Computed values

We ran GGA-PBEsol on a phosphorus dopant on a carbon site (site 1 of 4) in trigonal ordered Ge₀.₅SiSn₀.₅C (space group P3m1, No. 156) (1 in 12) and found that its lattice constant a is 3.537 Å, its lattice constant c is 17.57 Å, its mean distance from the doped site to its 4 nearest neighbours is 2.344 Å and its change in volume per atom is 3.161 %. When the (110) surface of Ti2SnN3Br (space group P4/mmm) (6.5 Å film) is calculated with GGA-PBEsol, the density of states within about 0.2 eV of the Fermi level is 0.304 states/eV per atom. When TaW3C4 (space group Pm-3m) is calculated with DFT-LDA (remark: doubtful: it includes the strain energy of another functional's geometry), the formation energy is -0.05 eV/atom. We ran GGA-PBE on a bismuth dopant on a lead site (site 3 of 3) in tetragonal lead zirconium titanium oxide Pb₃ZrTi₂O₉ (space group P4mm, No. 99) (1 in 6) and found that its lattice constant a is 3.967 Å, its lattice constant c is 13.42 Å, its mean distance from the doped site to its 4 nearest neighbours is 2.322 Å and its change in volume per atom is -2.219 %. We ran GGA-PBEsol on the (010) surface of GaAl3N4 (space group Cm) (4.7 Å film) and found that its theoretical smallest direct gap is 1.829 eV. Measurements on Al0.75Ga0.25N (alloy, wurtzite, P63mc) find a band gap of 5.25 eV (film, 300 K, deep-UV photoluminescence). When P substituting for S (next to 2 Ga and 1 In) in InGaS2 (space group Pmn21) (1 in 16) is calculated with GGA-PBE (remark: doubtful: it includes the strain energy of another functional's geometry), the substitution energy is 2.08 eV. We ran HSE06@PBE on the (101̄0) face of aluminum nitride AlN (10.8 Å film) and found that its theoretical smallest direct gap is 4.049 eV. Experiment gives bulk AlN (wurtzite, P63mc) a band gap of 6.1 eV (0 K). We ran GGA-PBE on a neutral Si vacancy in Sr2Ni2SiGe (space group Pmm2) (24-atom cell, from the pure elements) (remark: doubtful: it includes the strain energy of another functional's geometry) and found that its formation energy is 1.97 eV. When Cu substituting for Zn in Mg2ZnO3 (space group P-3m1) (1 in 4) is calculated with GGA-PBEsol, the net spin moment of the cell is 0.999 μB and the largest spin moment on one atom is 0.604 μB. We ran LDA (VWN) on the (001) face of orthorhombic WMo₂ intermetallic (space group Fmmm, No. 69) (13.3 Å film) and found that its density of states within about 0.2 eV of the Fermi level is 0.778 states/eV per atom. When the (001) surface of TiSe (space group Pnma) (6.2 Å film) is calculated with DFT-LDA, the work function is 4.17 eV. We ran r²SCAN+rVV10 on the (100) face of orthorhombic titanium molybdenum ruthenium nitride TiMo₂RuN₂ (space group Imm2, No. 44) (6.3 Å film) and found that its work function is 4.08 eV. We ran PBE+D3(BJ) on Br substituting for S in 1T-NbS2 (space group P-3m1) (under +1% of biaxial strain in the (0001) plane, 1 in 18) and found that its lattice constant a is 3.350 Å, its lattice constant c is 5.800 Å, its mean distance from the doped site to its 3 nearest neighbours is 2.720 Å and its change in volume per atom is 1.645 %. When tetragonal chromium vanadium oxide CrVO₄ (space group I4₁md, No. 109) is calculated with GGA-PBE (remark: without LO-TO splitting), the highest zone-center phonon is 697 cm-1. In experiments on CrVO4 (Cmcm), the highest zone-centre phonon is 930 cm⁻¹ (powder, Raman spectroscopy). We ran GGA-PBE on wurtzite SZn (space group P6₃mc, No. 186) (under -0.5% of biaxial strain in the (0001) plane) and found that its lattice constant a is 3.827 Å and its lattice constant c is 6.316 Å. In the lab, unstrained SZn (wurtzite, P63mc) shows a = 3.814, c = 6.258 Å (metastable phase, stable above 1020 C). When a sheet of Hf3SSe5 (space group Cm) (1 layer) is calculated with PET-OMAD-S+D3(BJ) (machine-learned potential), the formation energy is -1.21 eV/atom.